Simulation summary

Formula	Space group	Case	experiment	Functional	Remark	Result
Mg2Cd2SeTe3	Fmm2	-	-	PET-OMAD-S+D3(BJ) (machine-learned potential)	-	lowest zone-center optical phonon frequency (negative if imaginary) 33.07 cm^-1
W2SeTe3	P3m1	-	-	HSE06@PBE	-	computed VBM–CBM gap 1.13 eV
Pb3Ge5	Pm	-	-	PBEsol	-	mean density of states in a window of roughly ±0.4 eV centred on EF 0.197 states/eV per atom
Cd2SeS	P-4m2	+2% uniaxial strain along [100]	-	Stillinger-Weber (force field)	-	energy difference ΔE with respect to the unstrained lattice 2.914 meV atom⁻¹; uniaxial stress σ (positive in tension) 1.738 GPa
Rb4HgP2	R-3m	-	-	PBEsol	-	C13 7.74 GPa; C33 38.37 GPa; C44 5.29 GPa; VRH Poisson's ratio 0.294; isotropic aggregate VP 2.669 km s⁻¹; transverse elastic wave velocity in the polycrystal 1.443 km s⁻¹
Co3Ni2Si10	Immm	biaxial ε∥ = +1%, (001) plane	-	r2SCAN	-	computed VBM–CBM gap 0.00 eV
ZrGe2N4	R3m	-	-	PET-MAD-S 1.6 (machine-learned potential)	-	bulk modulus B 198 GPa
Ga2Al2NP3	Pm	applied [010]–[001] shear of +4.5%	-	PET-OMAD-S (machine-learned potential)	-	energy difference ΔE with respect to the unstrained lattice 5.678 meV atom⁻¹; τ_shear 2.228 GPa
BaCd2S3	Cmmm	at 2 GPa	-	PBEsol	-	mean density of states in a window of roughly ±0.2 eV centred on EF 0.122 states/eV per atom
Ni2BiBr	P-4m2	-	-	PET-OMat-S (machine-learned potential)	without LO-TO splitting	highest-frequency Γ mode without LO–TO splitting 220 cm^-1
HfGe2Si3N8	C2	-	-	rSCAN	-	volume 10.9 Å^3/atom
ZrTiO4	P-4m2	-	ZrTiO4 (orthorhombic alpha-PbO2 type, disordered, Pbcn): formation enthalpy -2015 kJ/mol (powder, 298 K, oxide-melt solution calorimetry with tabulated oxide enthalpies)	r2SCAN	doubtful: it includes the strain energy of another functional's geometry	formation energy from the elements -3.44 eV per atom
trigonal FePO4	-	biaxial ε∥ = -1.5%, (11-20) plane	-	PBE0	not the ground state	magnetic moment per atom 0.83 μB/atom
MgAg2Al	Fm-3m	in the MgAg2Cd lattice	-	r2SCAN	-	mean density of states in a window of roughly ±0.2 eV centred on EF 0.210 states/eV per atom; mean magnitude of the group velocity on the Fermi surface 13.49 10⁵ m/s
Sc11Mn3Os	Fm-3m	-	-	PBE	-	formation energy from the elements -0.06 eV per atom
BaCaNb2O6	P4/mmm	-	-	PBE	without LO-TO splitting	highest-frequency Γ mode without LO–TO splitting 651 cm^-1
SrMgS2	P4/mmm	in the SrMgSe2 lattice	-	r²SCAN+rVV10	-	effective mass of electrons 0.21 m0
Re2S3Se	Pm	-	-	PBE+D3(BJ)	-	mean density of states in a window of roughly ±0.4 eV centred on EF 0.298 states/eV per atom
NbN	Fm-3m	-	a = 4.39 Å (δ, cubic), density 8.47 g/cm³ (cubic, 298 K)	PBE	-	unit-cell edge length a 4.418 angstrom; ρ_calc 8.233 g/cm3; avg. NN distance rNN 2.209 angstrom; minimum first-shell coordination distance d_min of N 2.209 angstrom; maximum distance from N to its first-shell neighbors 2.209 angstrom
NbW4	Fmmm	-	-	LDA	-	computed VBM–CBM gap 0.00 eV
In2NAs	P-4m2	on the lattice of In2NP	-	PET-MAD-S 1.6 (machine-learned potential)	-	C44 32.61 GPa; VRH Poisson's ratio 0.373; isotropic aggregate VP 4.784 km s⁻¹; transverse elastic wave velocity in the polycrystal 2.154 km s⁻¹; Debye temperature from elastic wave velocities 265.8 K
CuBiS2	Pnma	+1.2% biaxial strain in the (001) plane	CuBiS2 (Pnma): a = 6.134, b = 3.911, c = 14.548 Å (diffraction, on the paper's own axes); unstrained CuBiS2 (emplectite, Pnma): density 6.38 g/cm³ (298 K, specific gravity)	PBE	-	unit-cell edge length a 6.359 angstrom; cell parameter along the b axis 3.996 angstrom; lattice parameter c 14.27 angstrom; ρ_calc 6.168 g/cm3; avg. NN distance rNN 2.394 angstrom; minimum first-shell coordination distance d_min of S 2.301 angstrom
Cs2TeSe2	Cmc21	-	-	GLLB-SC	-	computed VBM–CBM gap 1.78 eV
Cs2Se	P63/mmc	P = 2 GPa	-	HSE06@PBE	-	computed minimum direct energy gap 3.137 eV
In3Al2GaP3As3	Cm	[001] axis strained uniaxially by -2%	-	PBEsol	-	hole conductivity effective mass (directional harmonic mean) 0.193 m0; energy difference ΔE with respect to the unstrained lattice 2.929 meV atom⁻¹; uniaxial stress σ (positive in tension) -1.905 GPa
CoNi3Ge2Si2	Pm	-	-	PET-OMat-S (machine-learned potential)	-	bulk modulus B 157 GPa
Sc2Ge2Se5	P-3m1	-	-	LDA	-	C13 21.51 GPa; C33 62.56 GPa; C44 15.57 GPa
RuCo4Si10	Immm	-	-	GFN1-xTB (tight binding)	-	volume 14.2 Å^3/atom
LaCuNCl	R3m	-	-	revPBE	-	formation energy from the elements -1.09 eV per atom
MnRu6Al	P4/mmm	in the MnNi6Al lattice	-	revPBE	-	magnetic moment per atom 0.10 μB/atom
La2MnTi3O10	I-4m2	-	-	PBEsol	-	magnetic moment per atom 0.31 μB/atom
alpha-quartz SiO2	-	-	a = 4.913, c = 5.405 Å (quartz, 298 K), density 2.65 g/cm³ (β-quartz (low-temperature form, trigonal), 293 K)	PBE	-	unit-cell edge length a 5.029 angstrom; lattice parameter c 5.518 angstrom; ρ_calc 2.476 g/cm3; avg. NN distance rNN 1.625 angstrom; shortest Si nearest-neighbor distance 1.625 angstrom